Calculated properties

## CdSb2O4 (No. 135)
r²SCAN results
formation energy: -1.37 eV per atom

## BiCdO2Cl (Pnma)
HSE06+D3 results
formation energy: -1.24 eV per atom

## KHgSb (No. 194)
r2SCAN+rVV10 results
formation energy: -0.45 eV per atom

## orthorhombic potassium niobate
r²SCAN results
formation energy: -2.78 eV per atom
experiment: formation enthalpy -1336 kJ/mol (orthorhombic perovskite, powder, 298 K, oxide melt solution calorimetry with thermochemical cycle)

## PtAu3H (R3m)
r²SCAN results
formation energy: 0.06 eV per atom

## YIrN2 (No. 166)
r²SCAN results
formation energy: -0.79 eV per atom

## TiV2O7 (C2)
r2SCAN+U results
formation energy: -2.56 eV per atom

## AgScO2 (No. 13)
r²SCAN results
formation energy: -2.40 eV per atom

## silver tungstate (No. 58)
HSE results
formation energy: -1.26 eV per atom
experiment: Ag2WO4 (phase not stated): formation enthalpy -221.2 kcal/mol (298 K)

## PbTi2O6 (No. 12)
r2SCAN+rVV10 results
formation energy: -2.58 eV per atom

## SrAs (No. 189)
r2SCAN+rVV10 results
formation energy: -1.29 eV per atom

## SrCuZn2 (No. 166)
GGA-PBEsol results
formation energy: -0.16 eV per atom

## Cs28HgZn7P14 (No. 148)
HSE results
formation energy: -0.40 eV per atom

## NaSiN (R3m)
HSE06+D3 results
formation energy: -0.57 eV per atom

## Ba2CrOsO6 (No. 225)
r²SCAN results
formation energy: -2.39 eV per atom

## V4CP3 (P-3m1)
r²SCAN results
formation energy: -0.74 eV per atom